{"formula": "LiPt2CuO6", "sg": "R32", "xc": "GGA-PBE", "remark": "doubtful", "net spin moment [μB per atom]": 0.15}
{"formula": "Ti2TaAl5", "sg": "Pmm2", "xc": "revTPSS", "density of states within about 0.2 eV of the Fermi energy [states/eV per atom]": 0.462}
{"formula": "wurtzite SiC", "case": "+3.38% [0001]/[1-100] shear strain", "xc": "GGA-PBEsol", "average nearest-neighbour interatomic distance [Å]": 1.876, "distance from silicon to the closest atom in its first coordination shell [Å]": 1.874, "longest Si bond length in the first coordination shell [Å]": 1.897}
{"formula": "WMoO6", "sg": "Pmm2", "case": "-4.5% biaxial strain in the (001) plane, other dimensions held", "xc": "LDA", "remark": "doubtful: the gap is so narrow that the bands may be crossed or inverted", "calculated band-gap energy [eV]": 0.02}
{"formula": "ScIn2GaN4", "sg": "P3m1", "xc": "GGA-PBE", "remark": "without LO-TO splitting", "top zone-centre optical mode [cm-1]": 646}
{"formula": "rutile TiO2", "sg": "P42/mnm", "case": "-2% uniaxial strain along [001]", "xc": "Buckingham (force field)", "remark": "without LO-TO splitting", "top zone-centre optical mode [cm-1]": 873, "experiment": "unstrained TiO2 (rutile, P42/mnm): highest zone-centre phonon 826 cm⁻¹ (B2g, highest Raman-active mode)"}
{"formula": "Ti2Cd", "sg": "I4/mmm", "xc": "MACE-MPA-0 (machine-learned potential)", "atomic volume [Å^3/atom]": 18.3, "experiment": "volume 18.36 Å³/atom (diffraction)"}
{"formula": "Zr2Hf3", "sg": "R-3m", "xc": "PET-OMat-S (machine-learned potential)", "atomic volume [Å^3/atom]": 22.5}
{"formula": "YAl3B2N6", "sg": "P3m1", "xc": "HSE06@PBE", "calculated band-gap energy [eV]": 3.47}
{"formula": "MgZn4S4Se", "sg": "R3m", "case": "-1.2% (0001) biaxial strain", "xc": "GGA-PBEsol", "directionally averaged hole effective mass (harmonic mean) [m₀]": 0.412, "elastic strain energy [meV per atom]": 2.811, "direction-averaged in-plane stress σ_ip (positive for tension) [GPa]": -1.712}
{"formula": "TaZr2NbO8", "sg": "P-4m2", "case": "at 7.5 GPa", "xc": "GGA-PBEsol", "unit-cell edge length a [Å]": 3.531, "unit-cell parameter c [Å]": 9.929, "density [g/cm³]": 7.840, "average nearest-neighbour interatomic distance [Å]": 2.066, "distance from zirconium to the closest atom in its first coordination shell [Å]": 2.069, "longest Zr bond length in the first coordination shell [Å]": 2.301}
{"formula": "CdMg2N2", "sg": "P-3m1", "xc": "HSE", "calculated band-gap energy [eV]": 1.25}
{"formula": "PtAu", "sg": "R-3m", "case": "+0.8% biaxial strain in the (0001) plane", "xc": "r²SCAN", "density of states within about 0.2 eV of the Fermi energy [states/eV per atom]": 0.550, "average electron speed at the Fermi level [10⁵ m/s]": 6.668}
{"formula": "PtAuZn2Ge2", "sg": "R-3m", "xc": "SevenNet-l3i5 (machine-learned potential)", "atomic volume [Å^3/atom]": 18.8}
{"formula": "Ag6ScAl5O12", "sg": "P-31m", "xc": "MACE-MPA-0 (machine-learned potential)", "wavenumber of the lowest-lying optical phonon at the Brillouin zone centre (negative if imaginary) [cm-1]": 62.86}
{"formula": "YGa2", "sg": "P6/mmm", "xc": "GGA-PBEsol", "compression modulus [GPa]": 81}
{"formula": "W3MoO12", "sg": "R-3", "case": "+1% (11-20) biaxial strain", "xc": "GGA-PBE", "unit-cell parameter c [Å]": 6.701, "density [g/cm³]": 6.124, "average nearest-neighbour interatomic distance [Å]": 1.920, "distance from oxygen to the closest atom in its first coordination shell [Å]": 1.912, "longest O bond length in the first coordination shell [Å]": 1.935, "strain along the (11-20) plane normal [%]": -0.732}
{"formula": "Hf5C3Si2", "sg": "C2/m", "case": "at p = 3 GPa", "xc": "LDA", "density of states within about 0.2 eV of the Fermi energy [states/eV per atom]": 0.254}
{"formula": "NaHgP", "sg": "P63mc", "xc": "GGA-PBEsol", "density [g/cm³]": 5.566, "average nearest-neighbour interatomic distance [Å]": 2.626, "unit-cell edge length a [Å]": 4.334, "unit-cell parameter c [Å]": 9.338, "mean distance between the mercury site and the 3 closest atoms [Å]": 2.513}
{"formula": "SnSi4C5", "sg": "Imm2", "case": "-1% (001) biaxial strain", "xc": "HSE06@PBE", "calculated lowest direct bandgap [eV]": 1.867}
{"formula": "ZrTiSe4", "case": "2D slab, ε_biax = +0.8% in plane", "xc": "PBE+SOC", "N(E_F) [states/eV per atom]": 0.086}
{"formula": "La2RuScO6", "sg": "P4/mmm", "xc": "GGA-PBEsol", "atomic volume [Å^3/atom]": 12.5}
{"formula": "hcp Mg", "case": "-2.4% (11-20) biaxial strain", "xc": "GGA-PBEsol", "density of states within about 0.2 eV of the Fermi energy [states/eV per atom]": 0.381, "average electron speed at the Fermi level [10⁵ m/s]": 9.767, "direction-averaged in-plane stress σ_ip (positive for tension) [GPa]": -1.629}
{"formula": "SnGeO4", "sg": "Cmmm", "case": "+1.5% uniaxial strain along [001]", "xc": "rigid-ion Morse (force field)", "wavenumber of the lowest-lying optical phonon at the Brillouin zone centre (negative if imaginary) [cm-1]": 145.5}
{"formula": "InAl2Sb3", "sg": "P3m1", "xc": "PBEsol+SOC", "electron effective mass [m₀]": 0.04}
{"formula": "Cu2CdZnO4", "sg": "P4/mmm", "xc": "GGA-PBEsol", "density of states within about 0.2 eV of the Fermi energy [states/eV per atom]": 0.495, "Hill shear modulus [GPa]": 44.42, "Young's modulus E in the Hill approximation [GPa]": 122.9, "elastic modulus C11 [GPa]": 223.8, "elastic modulus C12 [GPa]": 154.2, "elastic modulus C13 [GPa]": 149.3}
{"formula": "Re2SSe3", "sg": "P3m1", "xc": "PET-OMAD-S (machine-learned potential)", "remark": "doubtful: it includes the strain energy of another functional's geometry", "formation energy from the elements [eV per atom]": -0.18}
{"formula": "TaNbP2", "sg": "Imm2", "case": "+1.2% biaxial strain in the (010) plane", "xc": "LDA", "calculated band-gap energy [eV]": 0.00}
{"formula": "GaAl5As6", "sg": "Pmm2", "case": "[010] axis strained uniaxially by -1%", "xc": "PET-OMAD-S (machine-learned potential)", "elastic strain energy [meV per atom]": 0.704, "uniaxial stress σ (positive in tension) [GPa]": -0.987}
{"formula": "AuPSn2O6", "sg": "Pmm2", "xc": "GGA-PBEsol", "atomic volume [Å^3/atom]": 12.9}
{"formula": "half-Heusler TiPtGe", "sg": "F-43m", "xc": "GGA-PBEsol", "formation energy from the elements [eV per atom]": -0.90}
{"formula": "Cr2PBi", "sg": "P-6m2", "xc": "GGA-PBE", "formation energy from the elements [eV per atom]": 0.07}